DFT-PBEsol gives RuCuAl4 [P4/mmm] (-0.75% biaxial strain in the (110) plane) a volume of 16 Å³ per atom.
DFT-PBE gives Sr3TiRuO7 [I4mm] (remark: doubtful) a density of states N(E) averaged over approximately E_F ± 0.4 eV of 0.282 states/eV per atom and a largest atomic spin magnetic moment of 0.471 μB.
DFT-PBEsol predicts that GeBiSbSe₄ [I4̄m2, No. 119] has a volume of 26 Å³ per atom.
DFT-HSE06 predicts that Li2CoCl4 [Cmmm] has a calculated VBM–CBM gap of 3.9 eV.
DFT-PBEsol gives Al₂PAs [Cc, No. 9] a volume of 22 Å³ per atom.
PET-OMat-S (machine-learned potential) predicts that Si₇C [P4̄3m, No. 215] has a volume of 18 Å³ per atom.
GW (G0W0@PBE) gives AlScO₃ [Cm, No. 8] a calculated VBM–CBM gap of 6.6 eV.
PET-OMAD-S (machine-learned potential) gives W₃Ti₂ZrN₆ [P3m1, No. 156] a compression modulus of 310 GPa.
HSE06@PBE predicts that Ge2HfN4 [Pm] has a calculated minimum direct band gap of 2.922 eV.
PBE+D3 predicts that 3C-SiC [F-43m] has a volume of 10 Å³ per atom. As measured, SiC (F-43m) has a volume of 10.35 Å³/atom (diffraction).
DFT (LDA) predicts that cinnabar-type HgTe (ε_[11̄00] = -2.25%, uniaxial) has a ΔE vs. the undeformed cell of 1.792 meV atom⁻¹ and a longitudinal stress in uniaxial tension (+) or compression (−) of -0.876 GPa.
DFT (LDA) gives Sr2AsF [P4/mmm] (-3% biaxial strain in the (001) plane) a lowest ω_opt(Γ) (< 0 if imaginary) of -38.54 cm⁻¹.
DFT (LDA) gives NiAs-type BeTe [P6₃/mmc, No. 194] a density of states N(E) averaged over approximately E_F ± 0.2 eV of 0.152 states/eV per atom and a mean magnitude of the group velocity on the Fermi surface of 5.409 10⁵ m/s.
DFT-r2SCAN predicts that VTaO₅ [Pmc2₁, No. 26] has a formation energy per atom of -2.7 eV/atom.
MACE-MPA-0 (machine-learned potential) predicts that Mn3PO7 [R3m] (remark: without LO-TO splitting) has a highest-frequency Γ mode without LO–TO splitting of 955 cm⁻¹.
DFT-PBEsol gives Ga₆InP₂Sb₅ [R3m, No. 160] an a-axis lattice constant of 4.231 angstrom, a c lattice constant of 72.81 angstrom, a calculated density of 5.313 g/cm^3 and an average nearest-neighbor distance of 2.545 angstrom.
DFT-PBEsol gives SnGe [P63mc] an a-axis lattice constant of 4.310 angstrom, a c lattice constant of 7.085 angstrom, a calculated density of 5.575 g/cm^3, an average nearest-neighbor distance of 2.642 angstrom and a minimum distance from Sn to any other atom of 2.642 angstrom.
DFT-HSE06 predicts that NbInO₄ [P2/c, No. 13] has a calculated VBM–CBM gap of 4.8 eV.
DFT-r2SCAN gives TiHf₂N₂O [I4/mmm, No. 139] a density of states N(E) averaged over approximately E_F ± 0.2 eV of 0.465 states/eV per atom.
RPBE gives a freestanding sheet of ScSbTe₃ an E_vac − E_CBM of 4.7 eV.
GFN1-xTB (tight binding) predicts that Ge3Si2C [Cm] (remark: without LO-TO splitting) has a highest-frequency Γ mode without LO–TO splitting of 676 cm⁻¹.
DFT-PBEsol gives CoMnO3 [R-3] (-3% uniaxial strain along [0001]) an average transverse strain of 0.986 %.
DFT-PBEsol gives InScO3 [R3c] (remark: without LO-TO splitting) a highest-frequency Γ mode without LO–TO splitting of 624 cm⁻¹.
DFT-r2SCAN gives purple gold (Al₂Au) (ε_[111] = +0.5%, uniaxial) (remark: without LO-TO splitting) a highest-frequency Γ mode without LO–TO splitting of 263 cm⁻¹.